Computed values

Task: estimate the GGA-PBEsol result for H6Na2Pd(111) (Fm-3m, No. 225) (16.7 Å film).
Answer: electron affinity 2.7 eV

Q: What does GGA-PBEsol give for Ti(Sb) in a sheet of BO3Sb (1 in 6) (remark: doubtful)?
A: The electron affinity is 2.9 eV.

Task: estimate the HSE result for the (010) surface of Cs2BeO2 (C2/m) (8.8 Å film).
Answer: electron affinity 0.9 eV

Task: estimate the GGA-PBEsol result for Cd3SeTe4Zn2(010) (Imm2, No. 44) (6.6 Å film).
Answer: electron affinity 3.9 eV

Task: estimate the HISS result for BaNOY(100) (Pca21, No. 29) (3.6 Å film).
Answer: electron affinity 1.2 eV

Q: What does HSE12s give for BrHK2S(010) (P21/m, No. 11) (7.2 Å film)?
A: The electron affinity is 1.6 eV.

Q: What does HSE give for AsBeLi(11-20) (P63mc, No. 186) (9.6 Å film)?
A: The electron affinity is 3.1 eV.

Task: estimate the PBEsol+U result for an atomically thin sheet of AlCl6Co.
Answer: electron affinity 5.4 eV

Q: What does r²SCAN give for BeCs4P2(11-20) (R-3m, No. 166) (6.0 Å film)?
A: The electron affinity is 0.8 eV.

Task: estimate the r²SCAN result for AgAlMg2Se4(100) (I-42m, No. 121) (11.9 Å film).
Answer: electron affinity 4.6 eV

Task: estimate the HSE12s result for the (100) surface of BaZrN2 (P4/nmm) (4.1 Å film).
Answer: electron affinity 1.2 eV

Q: What does r2SCAN+D3(BJ) give for a sheet of β-InSe (P63/mmc) (1 layer)?
A: The electron affinity is 4.2 eV.
Experiment gives InSe (layered, R3m) an electron affinity of 4.45 eV (few layers).

Q: What does vdW-DF2 give for the (001) surface of SnO2 (Pnma) (11.3 Å film)?
A: The electron affinity is 6.8 eV.
Experimentally, SnO2 (P42/mnm) has an electron affinity of 4.8 eV.

Task: estimate the DFT-LDA result for the (001) surface of Ta4SiSe8 (F-43m) (10.3 Å film).
Answer: electron affinity 4.5 eV

Q: What does MS0 give for MgO5Si2(001) (Cmcm, No. 63) (19.2 Å film)?
A: The electron affinity is 3.4 eV.

Task: estimate the HSE12+SOC result for AgGaInLa(110) (F-43m, No. 216) (5.0 Å film).
Answer: electron affinity 3.4 eV